compound	symmetry	system	theory	remark	result	experiment
hexagonal NbC(10-10) surface	P63/mmc, no. 194	10.8 Å thick film	PBE	-	mean distance to the nearest neighbour 2.196 Å; distance between the film's outermost nuclei 9.359 Å; shortest distance between two atoms 2.151 Å	-
monoclinic ordered Hf0.5Zr0.5Cl4	P2, no. 3	-	PBE+D3(BJ)	-	volume 27.3 Å³ per atom	-
LiNbS3	R-3	-	PBEsol	-	theoretical widest gap near the Fermi level 0.890 eV; theoretical gap between filled and empty levels 0.890 eV	-
SnNiCuAg	-	thin (110)-oriented layer, ~9 Å thick	PBE	-	lattice constant a 4.437 Å; lattice constant b 6.275 Å; mean distance to the nearest neighbour 2.631 Å; height between the outermost atoms 7.469 Å	-
rhombohedral ordered Mg0.5Zn0.5O(10-10) surface	R-3m, no. 166	3.5 Å thick film	HSE06+D3(BJ)	-	electron affinity 3.47 eV	-
rhombohedral ReSSe	R3m, no. 160	2D form, 2L	PBE+D3(BJ)	-	cleavage energy 0.66 J/m²	-
trigonal HfSSe	P3m1, no. 156	2D form, 5L	HSE06@PBE	-	electron affinity 4.73 eV	-
rhombohedral SnCdTe3	R3m, no. 160	neutral antisite cadmium on the tellurium sublattice (next to 3 Cd and 3 Sn), calculated in a cell of 35 atoms	PBE	-	density of states within about 0.4 eV of the Fermi level 0.578 states/eV per atom	-
orthorhombic VTaO4(010) surface	Cmmm, no. 65	6.7 Å thick film	PBE	-	mean distance to the nearest neighbour 1.945 Å; distance between the film's outermost nuclei 6.156 Å; shortest distance between two atoms 1.898 Å	-
monoclinic CaGeSi	Cm, no. 8	-	PBE	doubtful	density of states within about 0.4 eV of the Fermi level 0.190 states/eV per atom	-
γ-Si2GeN4	-	-	PBEsol	-	static dielectric constant 12.5	-
trigonal Zn2MgO3	P31m, no. 157	neutral antisite magnesium on the zinc sublattice (site 2 of 2), calculated in a cell of 36 atoms	PBEsol	-	mean outward shift of the defect site's first shell of neighbours -0.011 Å; largest shift of a host atom 0.029 Å	-
trigonal ordered Sn0.25Si0.25Ge0.5	P3m1, no. 156	-	LDA	-	density of states within about 0.4 eV of the Fermi level 0.073 states/eV per atom	-
monoclinic In2B2N2AsP	Pm, no. 6	-	PET-OMat-S (machine-learned potential)	-	energy of mixing from InBNP and InBNAs in the P3m1 structure 0.023 meV/atom	-
orthorhombic GeS	Pnma	-	rSCAN	-	theoretical smallest direct gap 1.366 eV	smallest direct gap = 1.7 eV (single crystal, 20 K, photoreflectance)
MnP-type PdGe(010) surface	Pnma, no. 62	7.2 Å thick film	r2SCAN	-	density of states within about 0.4 eV of the Fermi level 0.413 states/eV per atom	-
beta-CsCl	-	selenium replacing chlorine, 1 of 16 replaced	PW91	-	net spin moment of the cell 1 μB; largest spin moment on one atom 0.488 μB	-
TlNa	-	thin (110)-oriented layer, thickness ≈ 8 Å, La substituted for the outermost Na	PBE	-	work function 3.17 eV	-
orthorhombic MoWTa	Fmm2, no. 42	-	PBEsol	-	density of states within about 0.2 eV of the Fermi level 0.476 states/eV per atom; mean Fermi velocity 7.773 10⁵ m/s	-
triclinic Ge2Sb2Te5(100) surface	P-1, no. 2	10.2 Å thick film	HSE06	-	ionization potential 4.75 eV	-
D022 Al3Ta(100) surface	-	15.3 Å thick film	PET-MAD-S 1.6 (machine-learned potential)	-	surface energy 2.19 J/m²	-
GaAl3O6	R3	neutral Ga-on-Al antisite (site 2 of 3), 40-atom cell	PBEsol	-	mean outward shift of the defect site's first shell of neighbours 0.052 Å; largest shift of a host atom 0.067 Å	-
MoSSe	P63mc	sheet, 2 layers	r2SCAN	doubtful	mean electron effective mass 0.55 electron masses	-
monoclinic Al11La3	C2/m, no. 12	neutral lanthanum-site vacancy (site 2 of 2), 28-atom host supercell, La-rich regime	PBE	doubtful: it includes the strain energy of another functional's geometry	formation energy 3.18 eV	-